| Formula | Symmetry | Case | Method | Remark | Result | expt. |
|---|---|---|---|---|---|---|
| HfSe3 | - | sheet | r2SCAN | - | IP 5.57 eV | - |
| BiAgMg2O4 | Pmc21 | - | PBE | - | E_form -1.53 eV per atom | - |
| K2Se3 | Cmc21 | -2% biaxial strain in the (010) plane | LDA | - | lattice constant a 7.228 angstrom; b-axis lattice constant 10.39 angstrom; cell length c 7.126 angstrom; calculated density 3.911 g/cc; average nearest-neighbor distance 2.736 angstrom; min. K–1NN distance 3.188 angstrom | K2Se3 (Cmc21): a = 7.692, b = 10.408, c = 7.717 Å (diffraction, on the paper's own axes); unstrained K2Se3 (Cmc21): density = 3.31 g/cm³ (directly measured, not X-ray density) |
| B1 KF | - | - | PET-MAD-S 1.6+D3(BJ) (machine-learned potential) | - | volume 18.5 Å3/atom | volume = 19.11 Å³/atom (diffraction) |
| ordered Sc0.8In0.2N | R-3m | +0.75% uniaxial strain along [11-20] | r2SCAN | - | volume 11.8 Å3/atom | - |
| GeSi2S6 | C222 | - | AM05 | doubtful | electron effective mass m* 0.42 mₑ | - |
| PbAu2P2 | Cmcm | - | PET-MAD-S 1.6 (machine-learned potential) | - | volume 21.2 Å3/atom | volume = 20.64 Å³/atom (diffraction) |
| ordered NiGe0.25Si0.75 | Pm | +1.5% uniaxial strain along [100], other dimensions held | LDA | - | density of electronic states g(E) within roughly 0.2 eV on either side of the Fermi level 0.266 states/eV per atom; strain energy per atom 2.466 meV/atom; uniaxial normal stress (compression negative) 4.537 GPa | - |